Zn5MgO6 [Cm, no. 8], -1% strain applied along the [100] axis by PBEsol → average electron effective mass 0.18 m0
Cu3Ba2LuO6 [P4/mmm, no. 123], under biaxial strain of +1% in the (110) plane by r2SCAN → V/N 15 Å3/atom [expt.: unstrained Cu3Ba2LuO6 (P4/mmm): volume 14.55 Å³/atom (diffraction)]